First-principles data

PtMo2Ti3 in P4/mmm was studied in HISS, where its theoretical E_gap equals 0.00 eV.

ZnSrAsI in R-3m (same cell size and shape as CaZnAsI) was studied in r²SCAN+D3(BJ) (remark: without LO-TO splitting), where its highest-frequency Γ mode without LO–TO splitting equals 221 cm-1.

Cu2Mg3Sr in P6/mmm was studied in PET-OMat-S (machine-learned potential), where its bulk elastic modulus equals 39 GPa.

Within PBEsol, Al8Ir2RhTi in P4/mmm is found to have a formation energy from the elements of -0.46 eV/atom.

Sr2TeI2 in P-3m1 was studied in r²SCAN+D3(BJ), where its mean atomic volume equals 42.2 A^3/atom.

Within r²SCAN, ZnSiGeO5 in C2/c is found to have a mean nearest-neighbour (NN) distance of zinc for a coordination number of 7 of 2.270 angstrom.

Cu2InAlS4 in I-42m was studied in HSE06, where its mean atomic volume equals 20.0 A^3/atom.

Within PET-MAD-S 1.6 (machine-learned potential), CdAu3Y4 in P4/mmm (remark: without LO-TO splitting) is found to have a highest-frequency Γ mode without LO–TO splitting of 165 cm-1.

Within PET-OMAD-S+D3(BJ) (machine-learned potential), trigonal selenium (-2% (0001) biaxial strain) (remark: doubtful: it relaxed to a cell whose proportions differ from the given one's by over 8%) is found to have a mean atomic volume of 21.8 A^3/atom. Measurements on unstrained Se (P3121) find a volume of 27.26 Å³/atom (diffraction).

IrCu2Al in F-43m was studied in LDA (VWN), where its near-Fermi-level density of states (DOS, window half-width ≈ 0.2 eV) equals 0.348 states/eV per atom and its average band velocity magnitude at EF equals 7.257 10⁵ m/s.

Within Tersoff (force field), Si3C in Imm2 (-4.5% (001) biaxial strain) is found to have an elastic strain energy of 57.80 meV atom⁻¹ and a mean in-plane stress (negative in compression) of -14.51 GPa.

ordered Mg0.5Zn0.5S in I-42d (+3% [110] uniaxial strain) was studied in mBJ, where its theoretical E_gap equals 4.19 eV.